* Nb6WPd in I4/mmm: MACE-MPA-0 (machine-learned potential) Voigt–Reuss–Hill shear modulus 48.55 GPa, polycrystalline Young's modulus (Hill) 135.2 GPa, C11 272.0 GPa, C12 189.8 GPa, C13 163.0 GPa, C33 317.6 GPa
* Ba4ZrTaRu2O12 in R-3m: MACE-MPA-0 (machine-learned potential) Voigt–Reuss–Hill shear modulus 35.43 GPa, polycrystalline Young's modulus (Hill) 96.44 GPa, C11 184.6 GPa, C12 75.43 GPa, C13 78.67 GPa, C33 207.6 GPa
* Mg2Pb3S3Se2 in R-3m: PET-MAD-S 1.6 (machine-learned potential) Voigt–Reuss–Hill shear modulus 30.31 GPa, polycrystalline Young's modulus (Hill) 77.54 GPa, C11 89.99 GPa, C12 37.92 GPa, C13 42.70 GPa, C33 101.3 GPa
* Ga2Al5Sb7 in R3m: GGA-PBEsol Voigt–Reuss–Hill shear modulus 29.66 GPa, polycrystalline Young's modulus (Hill) 75.04 GPa, C11 97.87 GPa, C12 33.60 GPa
* lutetium orthophosphate in P4/nbm: r²SCAN Voigt–Reuss–Hill shear modulus 94.35 GPa, polycrystalline Young's modulus (Hill) 240.2 GPa, C11 240.2 GPa, C12 140.8 GPa, C13 125.1 GPa, C33 334.4 GPa; vs experiment: LuPO4 (I41/amd): shear modulus 73.3 GPa (Hill average of elastic constants measured by Brillouin scattering), Young's modulus 192.1 GPa (Hill average of elastic constants measured by Brillouin scattering)
* SrCa5Mg4 in P4/mmm: SevenNet-l3i5 (machine-learned potential) Voigt–Reuss–Hill shear modulus 8.60 GPa, polycrystalline Young's modulus (Hill) 22.64 GPa, C11 27.45 GPa, C12 16.34 GPa, C13 18.22 GPa, C33 25.22 GPa
* Pb2CdS3 in Imm2: GGA-PBEsol Voigt–Reuss–Hill shear modulus 20.46 GPa, polycrystalline Young's modulus (Hill) 53.14 GPa, ν_H 0.299, isotropic aggregate V_P 3.169 km/s, isotropic aggregate V_S 1.698 km/s
* Sr6RhSb2 in P-62m: PET-OMAD-S (machine-learned potential) Voigt–Reuss–Hill shear modulus 18.55 GPa, polycrystalline Young's modulus (Hill) 46.57 GPa, C11 54.46 GPa, C12 20.25 GPa, C13 21.07 GPa, C33 51.44 GPa
* Cu3AgHf2P4 in Cm: PET-OMat-S (machine-learned potential) Voigt–Reuss–Hill shear modulus 51.25 GPa, polycrystalline Young's modulus (Hill) 134.9 GPa, max. Γ phonon freq. (computed cell) 372.8 cm⁻¹, ΔH_mix relative to Cu2HfP2 (P-3m1) and Ag2HfP2 (P-3m1) 28.32 meV/atom, ν_H 0.317, isotropic aggregate V_P 4.890 km/s
* Ta2Ti3WMo10 in Pmmm: EAM (force field) Voigt–Reuss–Hill shear modulus 100.4 GPa, polycrystalline Young's modulus (Hill) 262.3 GPa, max. Γ phonon freq. (computed cell) 301.1 cm⁻¹, ΔH_mix relative to TaW2Mo5 (P42/mmc) and TaTi2Mo5 (P42/mmc) 6.537 meV/atom, ν_H 0.306, isotropic aggregate V_P 5.831 km/s
* Ni8Cu3 in C2/m: PET-OMat-S (machine-learned potential) Voigt–Reuss–Hill shear modulus 79.55 GPa, polycrystalline Young's modulus (Hill) 209.4 GPa, ν_H 0.316, isotropic aggregate V_P 5.714 km/s, isotropic aggregate V_S 2.962 km/s, Debye temperature Θ_D from the average sound velocity 444.0 K
* Sc4Bi2O in I4/mmm: MACE-MPA-0 (machine-learned potential) Voigt–Reuss–Hill shear modulus 22.83 GPa, polycrystalline Young's modulus (Hill) 61.79 GPa, C11 101.8 GPa, C12 42.77 GPa, C13 53.23 GPa, C33 140.1 GPa
* K3H2F in Immm: HSE06 Voigt–Reuss–Hill shear modulus 13.08 GPa, polycrystalline Young's modulus (Hill) 31.81 GPa, ν_H 0.216, isotropic aggregate V_P 4.492 km/s, isotropic aggregate V_S 2.703 km/s, Debye temperature Θ_D from the average sound velocity 320.6 K
* tetragonal scheelite BiVO4 in I41/a: GGA-PBEsol Voigt–Reuss–Hill shear modulus 48.65 GPa, polycrystalline Young's modulus (Hill) 130.6 GPa, C11 209.0 GPa, C12 123.5 GPa, C13 100.7 GPa, C33 182.7 GPa
* Ni2Pt2AlSi7 in Fmm2: MACE-MPA-0 (machine-learned potential) Voigt–Reuss–Hill shear modulus 35.80 GPa, polycrystalline Young's modulus (Hill) 99.34 GPa, max. Γ phonon freq. (computed cell) 341.6 cm⁻¹, ΔH_mix relative to NiPtAl4 (P4/mmm) and NiPtSi4 (P4/mmm) -43.14 meV/atom, ν_H 0.388, isotropic aggregate V_P 5.382 km/s
* Ta2Mn7FeCd2 in Pm: MACE-MPA-0 (machine-learned potential) Voigt–Reuss–Hill shear modulus 64.84 GPa, polycrystalline Young's modulus (Hill) 172.9 GPa, max. Γ phonon freq. (computed cell) 247.0 cm⁻¹, ΔH_mix relative to TaFe4Cd (F-43m) and TaMn4Cd (F-43m) 21.30 meV/atom, ν_H 0.334, isotropic aggregate V_P 4.961 km/s
* Sc4Li2AlGa3 in Amm2: PET-OMAD-S (machine-learned potential) Voigt–Reuss–Hill shear modulus 34.65 GPa, polycrystalline Young's modulus (Hill) 87.39 GPa, max. Γ phonon freq. (computed cell) 412.7 cm⁻¹, ΔH_mix relative to Sc2LiGa2 (P4/mbm) and Sc2LiAl2 (P4/mbm) -0.065 meV/atom, ν_H 0.261, isotropic aggregate V_P 5.342 km/s
* AlIn3N4 in Amm2: r²SCAN Voigt–Reuss–Hill shear modulus 57.58 GPa, polycrystalline Young's modulus (Hill) 152.2 GPa, ΔH_mix relative to AlN (P42/mnm) and InN (P42/mnm) 63.90 meV/atom, ν_H 0.321, empirical-model Hv 8.694 GPa, isotropic aggregate V_P 6.039 km/s
* MgVO3 in Cmcm: PET-OMat-S+D3(BJ) (machine-learned potential) Voigt–Reuss–Hill shear modulus 31.31 GPa, polycrystalline Young's modulus (Hill) 85.99 GPa, ν_H 0.373
* Sc2CF2 in R-3m: SevenNet-l3i5+D3(BJ) (machine-learned potential) Voigt–Reuss–Hill shear modulus 38.48 GPa, polycrystalline Young's modulus (Hill) 98.50 GPa, C11 236.4 GPa, C12 77.20 GPa, C13 48.23 GPa, C33 52.42 GPa
* normal spinel Mg2SnO4 in Fd-3m: HSE06 Voigt–Reuss–Hill shear modulus 75.37 GPa, polycrystalline Young's modulus (Hill) 195.4 GPa, C11 218.9 GPa, C12 130.4 GPa, C44 107.7 GPa, ν_H 0.296
* V2CuNi5 in Cmmm: SevenNet-l3i5 (machine-learned potential) Voigt–Reuss–Hill shear modulus 62.99 GPa, polycrystalline Young's modulus (Hill) 171.2 GPa, max. Γ phonon freq. (computed cell) 289.8 cm⁻¹, ν_H 0.359, isotropic aggregate V_P 5.812 km/s, isotropic aggregate V_S 2.724 km/s
* Ba2Mg2BiSbH2 in P21/m: PET-OMAD-S (machine-learned potential) Voigt–Reuss–Hill shear modulus 21.99 GPa, polycrystalline Young's modulus (Hill) 53.50 GPa, ν_H 0.217, isotropic aggregate V_P 3.329 km/s, isotropic aggregate V_S 2.002 km/s, Debye temperature Θ_D from the average sound velocity 226.0 K
* ZnHgSeTe in C2: PET-OMAD-S (machine-learned potential) Voigt–Reuss–Hill shear modulus 17.82 GPa, polycrystalline Young's modulus (Hill) 47.47 GPa, max. Γ phonon freq. (computed cell) 208.8 cm⁻¹, ΔH_mix relative to Hg2SeTe (I-42m) and Zn2SeTe (I-42m) 6.986 meV/atom, ν_H 0.332, isotropic aggregate V_P 3.185 km/s